Computed values

beta-TeO2 (Pbca), at 4 GPa / rev-vdW-DF2 / volume 14.1 Å³ per atom [measured: TeO2 (Pbca) at ambient pressure: volume 15.36 Å³/atom (diffraction)]
FeSrN2 (#64), +0.75% biaxial strain in the (100) plane / mBEEF / density of states within about 0.4 eV of the Fermi level 0.600 states/eV per atom